DFT results

Compound  Symmetry  System  Functional  Remark  Result  measured
GaN  P42/mnm  -  DFT-HSE06  -  theoretical band gap 3.23 eV  GaN (P63mc): band gap = 3.34 eV
Ge1 K4 Se2 Sn1 Te2  Pm  -  PET-MAD-S 1.6 (machine-learned potential)  -  formation energy -0.94 eV/atom  -
Cu4 Zn5  I4/mmm  under an applied pressure of 4 GPa  DFT-r2SCAN  -  lowest optical phonon at the zone centre (negative if imaginary) 98.93 cm⁻¹  -
As2 Mg1 O4  C2/m  -  AFQMC  -  cohesive energy 4.354 eV/atom  -
HZO  Cmmm  under an applied pressure of 9 GPa  GLLB-SC  -  theoretical band gap 6.85 eV  -
Cl2 I1 Li1  P6$_{3}$/mmc  -  WC  -  volume 26.9 Å³/atom  -
Ba2 F1 H1 I2  P$\bar{4}$m2  uniaxial strain ∥ [110]: -0.8%  DFT-PBEsol  -  static dielectric constant 9.6  -
O6 Te1 Ti1 Zn1  P312  -  DFT-r2SCAN  without LO-TO splitting  highest zone-center phonon 682 cm-1  -
zinc-blende magnesium selenide  F$\bar{4}$3m  -  RPA@r²SCAN  -  energy relative to the wurtzite structure 2.22 meV/atom  -
Bi2 Mg1 Rb2 Sr1  P$\bar{4}$m2  -  DFT (LDA)  without LO-TO splitting  highest zone-center phonon 188 cm-1  -
AgZn4Al2  C2/m  -  DFT-PBEsol  -  shear modulus (Hill average) 19.00 GPa; Young's modulus (Hill average) 52.92 GPa; Poisson's ratio (Hill average) 0.392; longitudinal speed of sound in a polycrystal 4.091 km/s; transverse speed of sound in a polycrystal 1.722 km/s; elastic Debye temperature 231.7 K  -
B1 Cu2 Rh4 Sc2  I4/mmm  -  DFT-r2SCAN  -  formation energy -0.74 eV/atom  -
Cd1 Te3 Zn2  Cc  (001) plane strained biaxially by -1.5%  DFT-r2SCAN  without LO-TO splitting  highest zone-center phonon 187 cm-1  -
vanadium diantimonide  I4/mcm  -  DFT (LDA)  -  lowest optical phonon at the zone centre (negative if imaginary) 102.3 cm⁻¹  -
BaMg2PtAu  I4mm  -  r²SCAN+SOC  -  volume 23.8 Å³/atom  -
Cr1 Cu1 Te4  P2/m  -  HSEsol  -  density of states within about 0.2 eV of the Fermi level 0.210 states/eV per atom; spin polarisation near the Fermi level 18.88 %; largest spin moment on one atom 3.325 μB  -